Crystal & Symmetry & System & Theory & Remark & Result & experimental value \\
\hline
MgCdS2 & P3m1 & neutral Cd-on-Mg antisite, 36-atom cell, from the pure elements & r2SCAN & - & ΔE$_{f}$ 1.7 eV & - \\
HfTiSi$_{4}$ & F222, #22 & - & PET-OMat-S (machine-learned potential) & - & incompressibility 134 GPa & - \\
In$_{3}$PAsSb & Cm, #8 & - & r2SCAN & - & a-axis lattice constant 14.51 Å; lattice parameter b 4.376 Å; cell parameter along the c axis 6.180 Å; density 5.352 g/cm³; mean distance to the closest neighbouring atom 2.622 Å; β angle of the conventional unit cell 115.2 ° & - \\
SrLa & P$\bar{6}$m2, #187 & - & PBEsol & - & lowest q = 0 optical phonon frequency ν$_{opt}$ (minus sign if imaginary) 53.45 cm^-1 & - \\
Ga$_{3}$Te$_{2}$S & - & nanosheet & HSE06 & - & electron affinity 3.2 eV & - \\
IrSbS & Pmn21 & (100) surface, 7.7 Å film & PBE & - & electron affinity 4.9 eV & - \\
WGeSi & I4mm & (100) surface, 8.1 Å film & r2SCAN & - & workfunction 5.0 eV & - \\
CuZnAsBr & R3m, #160 & nanosheet, 1-layer & PBEsol & doubtful & workfunction 5.0 eV & - \\
Cd$_{2}$SSe & P3m1, #156 & - & r2SCAN & - & calculated width of the largest electronic gap close to E$_{F}$ 1.252 eV; calculated energy separation between the highest filled and lowest empty states 1.252 eV & - \\
Si$_{3}$GeO$_{8}$ & C2, #5 & - & PBEsol & doubtful: it includes the strain energy of another functional's geometry & mixing energy relative to GeO$_{2}$ and SiO$_{2}$ in the P41212 structure 7.639 meV per atom & - \\
CaNiH$_{3}$ & R$\bar{3}$m, #166 & $\mathrm{Ti_{Ca}}$ center, 1/7 substitution & SevenNet-l3i5 (machine-learned potential) & - & energy of substitution 1.6 eV & - \\
HfSbCl & P3m1, #156 & nanosheet, 2 layers thick & PBE+D3(BJ) & - & electronic DOS in a window of about ±0.2 eV centered on the Fermi energy 0.546 states/eV per atom & - \\
PdCu$_{7}$ & Pmmm, #47 & $\mathrm{Cu_{Pd}}^{×}$ center, Pd-rich environment, 32 atoms per supercell & WC & doubtful: it includes the strain energy of another functional's geometry & ΔE$_{f}$ 0.1 eV & - \\
NaBiSSe & Pmn21 & (100) surface, 6.3 Å film & PBE & - & electron affinity 3.3 eV & - \\
Ti$_{2}$MoAl(110) surface & Fm$\bar{3}$m, #225 & t$_{film}$ = 4.4 Å & PBEsol & - & workfunction 4.3 eV & - \\
vulcanite (cupric telluride) & - & - & PBE+D3(BJ) & - & volume per atom 21 Å^3/atom & volume = 21.37 Å³/atom (diffraction) \\